Calculated properties

CsLi₁₇Nb₁₈O₃₆ in P3̄m1, No. 164 was studied in HSE06, where its computed band gap equals 0.13 eV.

GaHfSc₂Se₆ in C2/m, No. 12 was studied in r2SCAN+rVV10, where its G-modulus equals 21 GPa and its Young modulus equals 50 GPa.

CuO₆Sc₃ in R3, No. 146 was studied in r²SCAN, where its computed smallest direct band-gap energy Eg,dir equals 1.51 eV.

Within r2SCAN+rVV10, a (112̄0)-oriented In₂SSe surface in P3m1, No. 156 (remark: perhaps lowered by a distortion) is found to have a surface energy per unit area of 0.36 J m-2.

A C interstitial in B₂GeNi₆ in Immm, No. 71 was studied in r²SCAN, where its binding energy of a single interstitial C atom equals -1.86 eV, its ΔV on adding one C atom equals 7.5 Å^3 and its change in total magnetic moment of the cell on adding one C atom equals 0.00 μB.

Sb₂SnTe₄ in R3̄m, No. 166 was studied in r²SCAN, where its bulk modulus B0 equals 23 GPa. Measurements on it find a bulk modulus of 31.6 GPa (300 K, high-pressure powder XRD).

Fe₅Na₄O₁₀ in P1̄, No. 2 was studied in r2SCAN+U+rVV10, where its atomic volume equals 11.0 Å³ per atom.

Within r²SCAN, a neutral O vacancy in MnTi2O6 in Cmmm is found to have a change in total supercell magnetisation on introducing a vacancy of 0.00 μB.